With WC, we obtain for hexagonal Na₃Sb (biaxially strained by +0.8% in the (0001) plane) a computed smallest direct gap of 0.421 eV. In experiments on Na3Sb (hexagonal, P63/mmc), the band gap is 1.1 eV (n-type photocathode). With PBE, we obtain for fcc Pd (external pressure of 1.5 GPa) a volume of 15.3 Å³ per atom. When Pd (Fm-3m) at ambient pressure is measured, the volume is 14.75 Å³/atom (diffraction). With PBEsol, we obtain for Ta₂ZrC₃ (Immm) (in the unit cell of Ta₂TiC₃) a density of states within about 0.2 eV of the Fermi level of 0.269 states/eV per atom. With PBE, we obtain for Mn (Fm-3m) (remark: doubtful) a bulk modulus of 284 GPa. Experimentally, Mn (I-43m) has a bulk modulus of 118 GPa (293 K). Calculations on NbVO₅ (Cm) with PET-OMAD-S (machine-learned potential) yield a volume of 13.0 Å³ per atom. Calculations on 4H-ZnS (biaxially strained by +0.8% in the (0001) plane) with HSE06@PBE yield a computed smallest direct gap of 3.117 eV. In the lab, unstrained ZnS (4H, P63mc) shows a band gap of 3.85 eV. Calculations on MnFeCoNi (Amm2) with PBE yield a density of 7.974 g/cm³, a mean distance to the nearest neighbour of 2.465 Å, a lattice constant a of 4.110 Å, a lattice constant b of 5.621 Å, a lattice constant c of 8.236 Å and a mean distance from the Ni site to its 14 nearest neighbours of 2.663 Å. Calculations on TaGe (I-4m2) (in the unit cell of GaGe) with PBEsol yield a density of states within about 0.2 eV of the Fermi level of 0.644 states/eV per atom. With EAM (force field), we obtain for TaCu (P4/nmm) (remark: doubtful: it relaxed to a cell whose proportions differ from the given one's by over 8%) a bulk modulus of 112 GPa. Calculations on ordered CdS₀.₂₅Se₀.₂₅Te₀.₅ (Pm) (biaxially strained by -2.4% in the (001) plane) with Stillinger-Weber (force field) yield an energy relative to the unstrained cell of 10.07 meV/atom and a mean in-plane stress, positive in tension of -2.286 GPa. With GW (G₀W₀@PBEsol), we obtain for CuAlTi₂O₆ (R3) (biaxially strained by -2.25% in the (0001) plane) a computed smallest direct gap of 1.925 eV. Calculations on Mn₂ZnS₃ (Immm) (+1.5% uniaxial deformation along [001]) with PBEsol (remark: not the ground state) yield a lattice constant a of 3.488 Å, a lattice constant b of 4.962 Å, a lattice constant c of 10.83 Å, a density of 4.809 g/cm³, a mean distance to the nearest neighbour of 2.481 Å and a shortest distance from S to its first shell of neighbours of 2.481 Å. With PBEsol, we obtain for ScIn₂GaO₆ (R3) (+2% uniaxial deformation along [1-100]) an energy relative to the unstrained cell of 2.763 meV/atom and a uniaxial stress, positive in tension of 3.925 GPa. Calculations on WPb₂ (P6₂22) (external pressure of 1.5 GPa) with r²SCAN yield a computed band gap of 0.00 eV. Calculations on LaFeO₃ (Pnma) (biaxially strained by +2.25% in the (010) plane) with PBEsol yield a volume of 11.5 Å³ per atom. As measured, unstrained LaFeO3 (Pnma) has a volume of 12.11 Å³/atom (diffraction). Calculations on W₂MoO₉ (Cmmm) (+2.4% strain along [010], no Poisson relaxation) with PBEsol (remark: doubtful: the gap is so narrow that the bands may be inverted) yield a mean electron mass of 0.22 electron masses.